Calculated properties

With LDA (VWN), we obtain for PdB [I4/mmm] a computed band gap of 0.00 eV.
With HSEsol, we obtain for Cd2MgS3 [Cmc21] a computed band gap of 2.81 eV.
With GW (G0W0@r2SCAN), we obtain for chalcopyrite ZnSiAs2 (at 6 GPa) a computed band gap of 1.55 eV. Experiment gives ZnSiAs2 (I-42d) at ambient pressure a band gap of 1.7 eV.
Calculations on SrLu2S2H4 [I4/mmm] (+1% uniaxial strain along [100]) with HSE06 hybrid DFT yield a computed band gap of 1.25 eV.